r²SCAN predicts that CrNbMo₂W₂C₆ (No. 8) (-3.6% biaxial strain in the (001) plane, other dimensions held) has a mean distance to the nearest neighbour of 2.109 Å, a shortest distance from W to its first shell of neighbours of 2.128 Å and a longest distance from W to its first shell of neighbours of 2.138 Å.
BEEF-vdW predicts that Sc₂AsTe (No. 166) (+1% uniaxial strain along [11-20]) has a volume of 23.4 Å³/atom.
HSE12 gives MgBa₂Se₂F₂ (No. 115) a calculated band gap of 3.95 eV.
optPBE-vdW predicts that C18H19Br2FeN6O3S2 (Cc) (remark: doubtful) has a volume of 11.5 Å³/atom.
rVV10 gives C6Cl4O2 (P21/c) (-0.75% biaxial strain in the (001) plane) a calculated band gap of 1.20 eV.
r²SCAN gives Y2CoMnCSi2 (Cm) (-2% uniaxial strain along [001]) a longest distance from Co to its first shell of neighbours of 1.826 Å and a mean transverse strain of 0.508 %.
r²SCAN gives HfOS (No. 198) (+3% uniaxial strain along [001], other dimensions held) a mean distance to the nearest neighbour of 2.243 Å, a shortest distance from Hf to its first shell of neighbours of 2.082 Å and a longest distance from Hf to its first shell of neighbours of 2.099 Å.
LDA predicts that Sr4In2Zn6Sn3Ge5 (Fmm2) (+1.5% biaxial strain in the (001) plane) has a calculated band gap of 0.00 eV.
HSEsol predicts that Co₃ZrSc₂ (No. 123) has a largest spin moment on one atom of 1.406 μB.
r2SCAN+D3(BJ) gives Al₆Te₇Se (No. 6) (at 2 GPa) a calculated band gap of 0.00 eV.
PBEsol predicts that In₄Ga₃P₅Bi₂ (No. 160) has a density of states within about 0.4 eV of the Fermi level of 0.380 states/eV per atom.
PET-OMat-S (machine-learned potential) gives GaMo₄Te₄Se₄ (No. 216) (-0.75% biaxial strain in the (001) plane) an energy relative to the unstrained cell of 1.006 meV/atom and a mean in-plane stress, positive in tension of -0.921 GPa.
WC gives RuMg₂H₆ (No. 225) (at 6 GPa) a volume of 7.4 Å³/atom.
PBEsol gives Pt₅Mn₄ (No. 139) a density of 15.40 g/cm³, a mean distance to the nearest neighbour of 2.687 Å, a lattice constant a of 8.288 Å, a lattice constant c of 3.752 Å and a mean distance from the Mn site to its 12 nearest neighbours of 2.719 Å.
PBEsol predicts that TaYO₄ (No. 115) (on the lattice of BiTaO4) has a hole mass (harmonic mean over directions) of 1.671 m_e.
HSE06 gives PdCoZr₂Si₂ (No. 12) a formation energy of -0.83 eV/atom.
LDA predicts that TePCl (No. 156) has an elastic constant C13 of 21.81 GPa, an elastic constant C33 of 46.42 GPa, an elastic constant C44 of 19.00 GPa and a Poisson's ratio (Hill average) of 0.245.
PBEsol predicts that AlCr₂TaC₂ (No. 194) has a density of states within about 0.4 eV of the Fermi level of 0.651 states/eV per atom, a spin polarisation near the Fermi level of 14.58 %, a shear modulus (Hill average) of 121.5 GPa, a Young's modulus (Hill average) of 298.9 GPa, an elastic constant C11 of 331.2 GPa and an elastic constant C12 of 60.14 GPa.
optB88-vdW gives In₂Si₂O₇ (No. 11) (+1.5% uniaxial strain along [100]) (remark: doubtful) a hole mass (harmonic mean over directions) of 3.876 m_e.
MACE-MPA-0 (machine-learned potential) predicts that Sn₃Co₂Y₃ (No. 12) has a lowest optical phonon at the zone centre (negative if imaginary) of 57.32 cm⁻¹.
HSEsol predicts that LiRbH₂Br₂Cl₂ (No. 5) has a calculated band gap of 5.57 eV.
BEEF-vdW gives Sn₂NbTiS₈ (No. 10) a density of states within about 0.4 eV of the Fermi level of 0.323 states/eV per atom.
SCAN predicts that Ni₂VSi₂ (No. 139) (remark: doubtful: it includes the strain energy of another functional's geometry) has a formation energy of -0.44 eV/atom.
rev-vdW-DF2 gives IrSeF (P3m1) a formation energy of -0.71 eV/atom.
PET-OMat-S+D3(BJ) (machine-learned potential) predicts that MgCa₅Te₅S (No. 8) has a volume of 28.8 Å³/atom.
PBEsol predicts that Au₂Se (No. 224) (remark: doubtful) has a mean distance to the nearest neighbour of 2.382 Å.
HSE06 predicts that Ag₅Se₂Cl (No. 12) (+1.6% biaxial strain in the (001) plane) has a longest distance from Ag to its first shell of neighbours of 3.530 Å and a strain normal to the (001) plane of -2.235 %.
PBEsol predicts that MgLi₃Ir₈Ge₄ (No. 139) has a formation energy of -0.24 eV/atom.
HSE06 gives trirutile-type Ta₂MgO₆ (-1.5% biaxial strain in the (001) plane) a volume of 11.1 Å³/atom. As measured, unstrained Ta2MgO6 (P42/mnm) has a volume of 11.38 Å³/atom (diffraction).
HSE06 gives VBaAs₂O₈ (No. 12) (+0.5% biaxial strain in the (001) plane) a calculated band gap of 2.79 eV.
r2SCAN+D3(BJ) gives CH4Sb2Te (P21212) (at 0.5 GPa) a volume of 24.0 Å³/atom.
r²SCAN gives Ge₅S₇ (No. 12) a volume of 21.1 Å³/atom.